When an ultrathin sheet of Mo4 S1 Se7 (biaxial strain ε$_{∥}$ = +2%) is calculated with PBEsol, the mean electron effective mass is 0.46 m_e. We ran LDA on Ge1 O4 Sn3 [Cm] (remark: doubtful: it includes the strain energy of another functional's geometry) and found that its formation energy is -1.35 eV/atom. We ran PBE on N2 Nb1 Ta1 [P-62m] and found that its formation energy is -1.17 eV/atom. In experiments on unstrained SiO2 (P63/mmc), the volume is 15.23 Å³/atom (diffraction). We ran PET-MAD-S 1.6 (machine-learned potential) on high tridymite (SiO$_{2}$) (biaxial ε$_{∥}$ = -1.6%, (10-10) plane) and found that its volume is 16.6 Å³/atom. When Ge2SSe [P21/m] (-2.4% uniaxial strain along [100], other dimensions held) is calculated with rev-vdW-DF2, the mean electron effective mass is 0.22 m_e. We ran r2SCAN+D4 on Cs2 Ga1 I6 Li1 [P4/mmm] and found that its density of states within about 0.2 eV of the Fermi level is 0.200 states/eV per atom. When Ti4Pt3NiGe4 [R3m] is calculated with r²SCAN, the formation energy is -0.91 eV/atom. Measurements on Cr1 O3 (Ama2) find a volume of 14.71 Å³/atom (diffraction). We ran SevenNet-0+D3(BJ) (machine-learned potential) on Cr1 O3 [Ama2] and found that its volume is 13.9 Å³/atom. We ran HSE06@PBE on O1 S3 Tl2 Y2 [Pm] (biaxial ε$_{∥}$ = +1%, (001) plane) and found that its calculated band gap is 1.93 eV. When As1 Ga2 In2 Sb3 [Cm] is calculated with PBEsol, the shear modulus (Hill average) is 25.83 GPa, the Young's modulus (Hill average) is 66.05 GPa, the Poisson's ratio (Hill average) is 0.278, the Vickers hardness (empirical estimate) is 3.901 GPa, the longitudinal speed of sound in a polycrystal is 3.869 km/s and the transverse speed of sound in a polycrystal is 2.144 km/s. When Ga1 N2 Sc1 [R-3m] (under uniaxial strain of +1.5% in the [11-20] direction) is calculated with SevenNet-l3i5 (machine-learned potential), the volume is 10.8 Å³/atom. When C6 Nb1 Ta5 [P-6] (under 6 GPa pressure) is calculated with rSCAN, the density of states within about 0.4 eV of the Fermi level is 0.432 states/eV per atom. When Co2 Pt2 Zr1 [I4/mmm] is calculated with MACE-MPA-0 (machine-learned potential), the lowest optical phonon at the zone centre (negative if imaginary) is 78.09 cm⁻¹. We ran PET-OMat-S (machine-learned potential) on Nb1 Re1 S1 Se3 [P3m1] (remark: doubtful: it includes the strain energy of another functional's geometry) and found that its formation energy is -0.48 eV/atom. When Pt1 Se4 Sn1 [C2/m] is calculated with LDA, the density of states within about 0.2 eV of the Fermi level is 0.149 states/eV per atom. We ran PBEsol on BaSrTi2O6 [I4mm] (+2% uniaxial strain along [100], other dimensions held) and found that its energy relative to the unstrained cell is 4.636 meV/atom and its uniaxial stress, positive in tension is 6.288 GPa.